{"formula": "Fe2IrB2", "sg": "Pnnm, no. 58", "xc": "GGA-PBE", "net magnetic moment μ [μ_B/atom]": 0.78}
{"formula": "CdMnTe2", "sg": "Pmmm, no. 47", "case": "+2.4% [010]/[100] shear strain", "xc": "GGA-PBEsol", "mean nearest-neighbor separation [angstrom]": 2.879, "shortest center-to-vertex distance in the Te coordination polyhedron [angstrom]": 2.879, "largest Te–ligand distance in the first coordination shell [angstrom]": 2.949}
{"formula": "Zn3HgSeTe3", "sg": "R3m, no. 160", "xc": "GGA-PBEsol", "calculated VBM–CBM gap [eV]": 0.00}
{"formula": "diruthenium phosphide", "sg": "Pnma, no. 62", "case": "biaxially strained by +1% in the (001) plane", "xc": "r²SCAN", "D(E) averaged from about 0.4 eV below to about 0.4 eV above EF [states/eV per atom]": 0.871}
{"formula": "NiCuZn2", "sg": "Pmmm, no. 47", "case": "biaxially strained by -1.2% in the (010) plane", "xc": "GGA-PBE", "largest Cu–ligand distance in the first coordination shell [angstrom]": 2.684, "ε⊥ (normal to the (010) plane) [%]": 2.177}
{"formula": "YSc2In2N5", "sg": "Imm2, no. 44", "xc": "optB88-vdW", "electron band mass [m_0]": 0.29}
{"formula": "Sc2InN3", "sg": "P-3m1, no. 164", "case": "biaxially strained by +1% in the (10-10) plane", "xc": "GGA-PBEsol", "volume per atom [Å³ per atom]": 11.8}
{"formula": "ilmenite-type ZnGeO3", "sg": "R-3", "xc": "r2SCAN+SOC", "calculated direct band gap [eV]": 3.263}
{"formula": "Ga3AlP3As", "sg": "Cm", "xc": "HSE06@PBE", "calculated direct band gap [eV]": 2.251}
{"formula": "BaGa2H2", "sg": "P-3m1, no. 164", "case": "under uniaxial strain of +3% in the [0001] direction, other dimensions fixed", "xc": "PET-MAD-S 1.6 (machine-learned potential)", "remark": "without LO-TO splitting", "highest-frequency Γ mode without LO–TO splitting [cm⁻¹]": 1455}
{"formula": "ScGaN2", "sg": "P4/mmm", "xc": "PBE0", "calculated VBM–CBM gap [eV]": 1.34}
{"formula": "NiPt", "sg": "R-3m, no. 166", "xc": "AM05", "volume per atom [Å³ per atom]": 12.9}
{"formula": "SbNi2AlO6", "sg": "R3, no. 146", "xc": "GGA-PBE", "calculated VBM–CBM gap [eV]": 0.90}
{"formula": "tin(IV) sulfide", "case": "nanosheet, both in-plane lattice constants changed by +0.75%", "xc": "PET-OMat-S+D3(BJ) (machine-learned potential)", "remark": "without LO-TO splitting", "highest-frequency Γ mode without LO–TO splitting [cm⁻¹]": 352}
{"formula": "ZrSi3O8", "sg": "Fmm2, no. 42", "case": "(100) in-plane biaxial strain of +3%, no out-of-plane cell relaxation", "xc": "GGA-PBEsol", "calculated VBM–CBM gap [eV]": 4.65}
{"formula": "δ′-niobium mononitride", "sg": "P63/mmc, no. 194", "xc": "GGA-PBEsol", "D(E) averaged from about 0.2 eV below to about 0.2 eV above EF [states/eV per atom]": 0.201, "average electron speed at the Fermi level [10⁵ m/s]": 4.771, "energy relative to wurtzite [meV atom⁻¹]": -439.1}
{"formula": "HfVO4", "sg": "Cmmm, no. 65", "xc": "GGA-PBE", "D(E) averaged from about 0.2 eV below to about 0.2 eV above EF [states/eV per atom]": 0.500, "spin polarization ratio near the Fermi energy [%]": 100, "maximum site-projected spin moment [Bohr magnetons]": 1.028}
{"formula": "hafnium zirconate", "sg": "Cmmm, no. 65", "case": "biaxially strained by -3% in the (001) plane", "xc": "GGA-PBEsol", "largest O–ligand distance in the first coordination shell [angstrom]": 2.088, "ε⊥ (normal to the (001) plane) [%]": 2.156}
{"formula": "Zn2SeTe", "sg": "P-4m2", "xc": "GGA-PBE", "calculated direct band gap [eV]": 0.778, "experiment": "ZnSe0.5Te0.5 (alloy, F-43m): band gap 2.3 eV"}
{"formula": "HfZrS4", "sg": "P-3m1, no. 164", "case": "biaxially strained by +3% in the (0001) plane", "xc": "HSE", "calculated VBM–CBM gap [eV]": 1.66}
{"formula": "ScYAl2O6", "sg": "R3, no. 146", "xc": "MACE-MPA-0 (machine-learned potential)", "elastic modulus C44 [GPa]": 82.41, "polycrystalline Poisson's ratio ν (Hill average)": 0.302, "longitudinal acoustic velocity (polycrystalline average) [km s⁻¹]": 8.109, "polycrystalline transverse sound velocity [km s⁻¹]": 4.315, "Debye temperature from elastic wave velocities [K]": 647.9}
{"formula": "hcp scandium", "xc": "GGA-PBE", "volume per atom [Å³ per atom]": 24.6, "experiment": "volume 24.97 Å³/atom (diffraction)"}
{"formula": "stannic oxide", "sg": "P42/nmc, no. 137", "xc": "GW (G₀W₀@PBE)", "calculated VBM–CBM gap [eV]": 1.90, "experiment": "SnO2 (P42/mnm): band gap 3.5 eV (n-type electrode)"}
{"formula": "Hg8SSe4Te3", "sg": "P3m1, no. 156", "xc": "Stillinger-Weber (force field)", "bulk modulus K [GPa]": 48}